DFT results

BaFeSeO₆ [C2, No. 5], spins up-down-up-down by PBE0 -> calculated band gap 4.1 eV
ZrClI₃ [P6₃mc, No. 186] by r2SCAN+D3(BJ) -> calculated smallest direct gap 2.885 eV
A15 Cr₃Ge, -4.5% biaxial strain in the (111) plane by r²SCAN -> lattice constant a 4.463 Å, density 8.582 g/cm³, mean distance to the nearest neighbour 2.286 Å, shortest distance from Ge to its first shell of neighbours 2.448 Å, longest distance from Ge to its first shell of neighbours 2.541 Å, strain normal to the (111) plane 3.725 %; vs experimental value: unstrained Cr3Ge (cubic, Pm-3n): density = 7.28 g/cm³; unstrained Cr3Ge (β-W type, Pm-3n): a = 4.614 Å
CaLa₂Ni₄Ga₂ [C2/m, No. 12], +0.75% shear strain between [001] and [010] by TASK -> calculated band gap 0.0 eV
ordered Zr₀.₇₅Ti₀.₂₅As [P3m1, No. 156], at 7.5 GPa by HSE -> density of states within about 0.2 eV of the Fermi level 0.241 states/eV per atom
C4HN5 [P21/c], +0.8% biaxial strain in the (010) plane by r2SCAN+rVV10 -> volume 12 Å³ per atom; vs experimental value: unstrained C4HN5 (P21/c): volume = 12.52 Å³/atom (110 K, diffraction)
LiFeS₂ [I4̄2d, No. 122] by HSE -> calculated band gap 2.5 eV
Au₄Mn₂Li₃ [C2/m, No. 12] by PET-OMat-S (machine-learned potential) (remark: without LO-TO splitting) -> highest zone-center phonon 370 cm⁻¹
Cu4O3 [I41/amd], -1.6% biaxial strain in the (110) plane by CHGNet 0.3.0 (machine-learned potential) -> volume 12 Å³ per atom; vs experimental value: unstrained Cu4O3 (I41/amd): volume = 12.09 Å³/atom (diffraction)
Zr₃NbO₈ [Pmm2, No. 25] by GGA-PBEsol -> density of states within about 0.4 eV of the Fermi level 0.345 states/eV per atom
Pb₂Zn₂SSe₃ [R3m, No. 160] by SG4 -> calculated band gap 0.4 eV
ordered Pt₃In₀.₅Al₀.₅ [P4/mmm, No. 123] by GGA-PBEsol -> volume 15 Å³ per atom